Computed values

YAgOTe (space group P3m1)
functional: DFT-PBEsol
calculated electronic band gap: 0.00 eV

β-quartz germanium dioxide (space group P6222)
functional: LAK
calculated electronic band gap: 4.07 eV
experiment: GeO2 (rutile, P42/mnm): band gap = 4.68 eV (10 K, optical absorption)

Ti2Pt2AlP (space group R3m)
functional: DFT (LDA)
calculated electronic band gap: 0.60 eV

Sr2PbO4-type cadmium stannate
functional: hybrid DFT (HSE06)
calculated electronic band gap: 1.86 eV

TiReS4 (space group P-3m1)
functional: PBE+D3(BJ)
calculated electronic band gap: 0.00 eV

tetragonal zirconia, -4.5% biaxial strain in the (100) plane, other dimensions held
functional: HSE06@PBE
calculated electronic band gap: 6.02 eV
experiment: unstrained ZrO2 (tetragonal, P42/nmc): band gap = 5.8 eV

lithium metathioborate (space group R3m)
functional: PBE0@PBE
calculated electronic band gap: 2.70 eV

LaY2LuO6 (space group P3m1), +4.5% uniaxial strain along [0001], other dimensions held
functional: LAK
calculated electronic band gap: 4.47 eV

Hg4Sn2S5Te (space group P3m1), at 2 GPa
functional: r2SCAN+D3(BJ)
calculated electronic band gap: 0.00 eV

Cs2CdSe2O6 (space group R-3m), +0.75% biaxial strain in the (10-10) plane
functional: DFT (LDA)
calculated electronic band gap: 3.88 eV

strontium titanate (space group R3m)
functional: GW (G0W0 from LDA)
calculated electronic band gap: 3.54 eV
experiment: SrTiO3 (cubic perovskite, Pm-3m): band gap = 3.2 eV

Ga4PAsSb2 (space group I-4)
functional: DFT (LDA)
calculated electronic band gap: 0.56 eV

TaNbN2 (space group P-6m2), +2% uniaxial strain along [0001], other dimensions held
functional: DFT-PBE
calculated electronic band gap: 0.00 eV

Cd2SnGeAs4 (space group Aem2)
functional: DFT (r2SCAN)
calculated electronic band gap: 0.00 eV

PtCuCo (space group F-43m)
functional: DFT-PBEsol
calculated electronic band gap: 0.00 eV

AuAlO2 (space group P4/mmm)
functional: r2SCAN+D4
calculated electronic band gap: 0.00 eV

Cs4SnTeS3 (space group Imm2), Cm order with 33% unlike pairs
functional: DFT-PBEsol
calculated electronic band gap: 1.82 eV

3R-molybdenum ditelluride
functional: GW (G0W0 from PBE)
calculated electronic band gap: 0.98 eV
experiment: MoTe2 (2H, P63/mmc): band gap = 0.88 eV (300 K, infrared measurement at ambient conditions)

MoGeSi (space group Pnma), +2.4% biaxial strain in the (001) plane, other dimensions held
functional: DFT-PBE
calculated electronic band gap: 0.00 eV

PbZrO2Br2 (space group P4mm)
functional: HSE06@PBE
calculated electronic band gap: 3.10 eV

yttrium fluoride (space group Fm-3m), on the lattice of BiF3
functional: HSE06@PBE
calculated electronic band gap: 7.85 eV

rock-salt PbSe (space group Fm-3m), +0.8% biaxial strain in the (001) plane
functional: DFT (r2SCAN)
calculated electronic band gap: 0.71 eV
experiment: unstrained PbSe (cubic, Fm-3m): band gap = 0.28 eV

Hg3Cd3STe5 (space group Pmmm)
functional: DFT-PBE
calculated electronic band gap: 0.00 eV

ordered W0.75Mo0.25Se2 (space group P-6m2), -3% biaxial strain in the (0001) plane, other dimensions held
functional: HSE06@PBE
calculated electronic band gap: 1.22 eV

CdPtH6 (space group R-3)
functional: HSE06@PBE
calculated electronic band gap: 1.66 eV

zinc-blende boron phosphide
functional: DFT-PBE
calculated electronic band gap: 1.25 eV
experiment: band gap = 2.02 eV

manganese metagermanate ilmenite
functional: hybrid DFT (HSE06)
calculated electronic band gap: 3.57 eV

Ta3Mo3C4 (space group P3m1), +0.8% biaxial strain in the (0001) plane
functional: DFT-PBE
calculated electronic band gap: 0.00 eV

tetragonal zirconium oxysulfide (space group P4/nmm), +3% uniaxial strain along [110]
functional: HSE06@PBE
calculated electronic band gap: 1.89 eV

lonsdaleite silicon, -2.25% biaxial strain in the (0001) plane
functional: SCC-DFTB (tight binding)
calculated electronic band gap: 1.35 eV
experiment: unstrained Si (4-layer polytype, P63/mmc): band gap = 1.2 eV (optical transmission)

Pb3ZrTi2O9 (space group Cmmm), at 7.5 GPa
functional: hybrid DFT (HSE06)
calculated electronic band gap: 3.22 eV

Mg2Cd2ZnHgTe6 (space group P1), C2 order with 50% unlike pairs
functional: PBE0
calculated electronic band gap: 2.34 eV